Calculated properties

We ran r²SCAN on Au1 Ca2 I1 Si1 (R3m) and found that its volume is 27.3 Å³/atom.

When N2 Sr1 Zr1 (R-3m) is calculated with r2SCAN+rVV10, the volume is 14.5 Å³/atom.

We ran r²SCAN on Co1 O4 Ta1 (I4_1md) and found that its volume is 10.2 Å³/atom.

When La1 Si2 Y1 (Cmcm) is calculated with r²SCAN, the volume is 23.9 Å³/atom.

We ran HSE06+D3 on Cu1 Ge2 P3 (Imm2) and found that its volume is 18.5 Å³/atom.

We ran r²SCAN on Ga2 Rh1 Tc1 (Fm-3m) and found that its volume is 13.8 Å³/atom.

When Ca2Pd4P3 (I-4m2) is calculated with r²SCAN, the volume is 17.9 Å³/atom.

We ran r²SCAN on Ir3 P1 Zr5 (P6_3/mcm) and found that its volume is 18.5 Å³/atom.

When BaMgHg (P4/nmm) is calculated with r²SCAN, the volume is 32.6 Å³/atom.

When RbCl5 (Cm) is calculated with r2SCAN+rVV10, the volume is 30.3 Å³/atom.

We ran r²SCAN on Fe1 Ni1 Sn4 (I422) and found that its volume is 19.1 Å³/atom.

When SnI2·2H2O (I-4m2) is calculated with rev-vdW-DF2, the volume is 20.2 Å³/atom.

We ran r²SCAN on Li2GeS3 (lithium metathiogermanate) (Cc) and found that its volume is 20.3 Å³/atom.

When Ir1 Li2 Mg1 Si1 (R3m) is calculated with PBEsol, the volume is 14.0 Å³/atom.

We ran r2SCAN+rVV10 on GeSbTe2Cl (R3m) and found that its volume is 30.0 Å³/atom.

When Na3SbS3 (R3m) is calculated with r2SCAN+rVV10, the volume is 25.9 Å³/atom.

We ran r²SCAN on ZrO2 (zirconia) (Pbcn) and found that its volume is 12.4 Å³/atom. When ZrO2 (P21/c) is measured, the volume is 11.74 Å³/atom (diffraction).

When Ag3 Cs1 S8 (R-3m) is calculated with r²SCAN, the volume is 28.4 Å³/atom.

We ran r²SCAN on Li1 Sb1 Te2 (Fd-3m) and found that its volume is 28.6 Å³/atom.

We ran r2SCAN+rVV10 on K1 Sc1 Se3 Zn1 (P2_1/m) and found that its volume is 25.8 Å³/atom.

When In3 Li2 (P4/mmm) is calculated with r²SCAN, the volume is 21.0 Å³/atom.

We ran r2SCAN+rVV10 on ilmenite cadmium metastannate (R-3) and found that its volume is 12.9 Å³/atom.

When Li1 N5 V4 (C2/m) is calculated with PBEsol, the volume is 8.3 Å³/atom.

We ran r²SCAN on Cu3 Sr4 Zn1 (P-6m2) and found that its volume is 32.0 Å³/atom.